Computed values

When lead hexafluorozirconate (PbZrF6) (Cmme) is calculated with PBE0, the magnetic moment is 0.0 μ_B/atom.

In experiments on NiF2 (P42/mnm), the volume is 11.11 Å³/atom (diffraction). We ran r2SCAN+rVV10 on nickelous fluoride (NiF2) (P-31m) and found that its volume is 11 Å3/atom.

When lithium nickel dioxide (LiNiO2) (I41/amd) is calculated with r2SCAN+U (remark: the crystal is unstable), the O2 release energy is 1.64 eV per molecule.

When KZr2Ga2Te2 (I4/mmm) is calculated with r²SCAN, the density is 5.87 g cm⁻³, the energy above the convex hull of competing phases is 118 meV atom⁻¹, the cohesive energy of the solid is 4.04 eV/atom and the total density of states (TDOS) at EF is 0.34 per eV per atom.

When CsCu2VSe4 (Ama2) is calculated with GGA-PBE, the density is 4.64 g cm⁻³, the energy above the convex hull of competing phases is -56 meV atom⁻¹ and the cohesive energy of the solid is 3.69 eV/atom.

When Pd6In2B (P-62m) is calculated with r²SCAN, the formation energy is -0.4 eV/atom.

When Ti2Ru3RhSi2 (Pn-3m) is calculated with r²SCAN, the formation energy is -0.9 eV/atom.

When KSbS3 (Pc) is calculated with r2SCAN+rVV10, the volume is 29 Å3/atom.